formula & symmetry & case & experiment & method & remark & result \\
\hline
Sb₄SeSTe₄ & Pm & - & - & rVV10 & doubtful: it includes the strain energy of another functional's geometry & formation enthalpy -0.14 eV per atom \\
InAl3P2As2 & P3m1 & neutral P-on-Al antisite (next to 4 P), 32-atom cell, from the pure elements & - & HSE06 & doubtful: it includes the strain energy of another functional's geometry & defect formation enthalpy ΔHf 3.25 eV \\
AlGaSe₃ & - & two-dimensional structure & - & r2SCAN & - & a-axis length 3.683 angstrom; cell length b 12.94 angstrom; thickness d from the bottommost to the topmost atom 8.683 angstrom \\
Ta₂Te₃ & - & neutral Ta vacancy (11-fold site) in a sheet, 30-atom simulation cell, Ta-rich chemical potentials & - & MS-PBEl & doubtful: it includes the strain energy of another functional's geometry & defect formation enthalpy ΔHf 1.39 eV \\
BiSc₂La₂Sb & I4mm & - & - & r2SCAN & - & computed band gap 0.00 eV \\
Lu2O2S & P-3m1 & F substituting for O, 1 in 12 & undoped Lu2O2S (P-3m1): band gap 4.48 eV (powder, diffuse reflectance) & PBEsol & - & computed max. energy gap near EF 2.872 eV; computed HOMO-LUMO gap 0.000 eV \\
MgRh6SiAs3 & P-6m2 & neutral Si-on-As antisite, 33-atom cell & - & r2SCAN & - & average displacement of first-nearest-neighbor atoms away from the defect site -0.043 angstrom; maximum host-atom displacement 0.137 angstrom \\
NaO(010) surface & Immm & thickness t = 4.8 Å & - & r2SCAN & - & computed minimum vertical band gap 2.152 eV \\
AuFeSb₄(010) surface & P2₁/c & thickness t = 12.8 Å & - & MS0 & - & net magnetic moment μ 0.13 μB per atom \\
Ag₅Pt₇ & Pmm2 & neutral Pt vacancy (site 2 of 5), 36-atom simulation cell, Pt-rich chemical potentials & - & OFR2 & doubtful: it includes the strain energy of another functional's geometry & defect formation enthalpy ΔHf 1.02 eV \\
Sr2IrZn7 & P-4m2 & neutral Sr vacancy, 30-atom cell, from the pure elements & - & PBEsol & - & defect formation enthalpy ΔHf 3.13 eV \\
Ti₂HfC₃ & I4/mmm & neutral Hf vacancy, 30-atom supercell, elemental reference states & - & PET-OMAD-S (machine-learned potential) & - & defect formation enthalpy ΔHf 9.33 eV \\
In₆Ir₄Ba & - & film, in (001) orientation,, thickness t ≈ 10 Å (ordered-cell indices), Mg substitution at the outermost In sites & - & HSE06 & - & computed band gap 0.00 eV \\
WTi₂ZrC₄ & C2/m & - & - & PET-OMat-S (machine-learned potential) & - & G_VRH 176.7 GPa; modulus of elasticity (Hill average) 432.3 GPa; νH 0.223; isotropic aggregate VP 7.882 km s⁻¹; transverse sound velocity vt of the polycrystalline aggregate 4.705 km s⁻¹; Debye temperature from elastic constants 699.4 K \\
Ir₄LaSe₈ & R3̄m & Cl atom occupying a Se lattice site (site 1 of 2), 1 in every 16 substituted & - & TPSS & - & density of states within about 0.4 eV of the Fermi energy 0.288 states/eV per atom \\
LiLa2MoO6 & P21/c & N substituting for O (site 2 of 3), 1 in 24 & - & PBEsol+DMFT & - & largest persistent d-electron local moment in the paramagnet 0.817 Bohr magnetons; largest instantaneous d-shell magnetic moment 1.624 Bohr magnetons \\
TlGdS₂ & R3̄m & P atom occupying a S lattice site, 25% P doping & - & AM05+U & doubtful & total magnetization of the cell 14.02 Bohr magnetons; largest local spin magnetic moment μ_spin 6.894 Bohr magnetons \\
YScTa2Ir4Sb4 & Pm & - & - & r2SCAN & - & effective mass of electrons 0.64 mₑ \\
MoWCr₂N₄(112̄0) surface & P6̄m2 & thickness t = 7.0 Å & - & PBEsol+DMFT & - & computed band gap 0.00 eV \\
InPdBa(101̄0) surface & P6̄2m & thickness t = 6.7 Å & - & HISS & - & computed band gap 0.00 eV \\
AlSc₂LaO₆ & R3 & - & - & PBEsol & - & computed band gap 4.35 eV \\
NiInO₃(112̄0) surface & R3c & thickness t = 5.2 Å & - & r2SCAN & - & electron affinity χ 5.97 eV \\
epsilon-Ni₃N & - & Zn atom occupying a Ni lattice site, 1 in every 18 substituted & - & r2SCAN & - & substitution energy 0.19 eV \\
Ta₂NiO₆ & P4₂/mnm & Cr atom occupying a Ni lattice site, 25% Cr doping & - & r2SCAN & - & a-axis length 4.724 angstrom; cell length c 9.086 angstrom; average nearest-neighbor distance at the 6-coordinate dopant site 2.028 angstrom; relative variation of the volume per atom -0.142 % \\
InZr₃C & Cmcm & Ga atom occupying an In lattice site, 1 in every 6 substituted & - & PET-OMat-S (machine-learned potential) & - & substitution energy -0.44 eV \\
Ba2SnO4 & Ama2 & - & - & HSE06+BSE & - & RI at 589 nm (incl. excitons) 1.980 \\
Cu₁₀ZrSr & Pmmm & - & - & HSE12 & - & density of states within about 0.4 eV of the Fermi energy 0.366 states/eV per atom \\
Zn₃AuNi & P2₁/m & - & - & PBEsol & - & Debye temperature from elastic constants 250.5 K \\
Ga₂Co₅Mn(100) surface & I4/mmm & thickness t = 4.0 Å & - & PET-OMat-S (machine-learned potential) & - & surface energy σ 1.61 J/m^2 \\
TiHf₂SiO₈ & I4̄m2 & Al atom occupying a Si lattice site, 1 in every 4 substituted & - & r2SCAN+D3(BJ)-ATM & - & substitution energy 2.89 eV \\
Cu₂CaO₄ & Pmna & Zn atom occupying a Cu lattice site, 1 in every 8 substituted & - & DD-r2SCANH & - & computed max. energy gap near EF 1.880 eV; computed HOMO-LUMO gap 1.880 eV; total magnetization of the cell 1 Bohr magnetons; largest local spin magnetic moment μ_spin 0.282 Bohr magnetons \\
Ir₂CoMo₂Si₄ & Imm2 & - & - & BEEF-vdW & doubtful: it includes the strain energy of another functional's geometry & formation enthalpy -0.28 eV per atom \\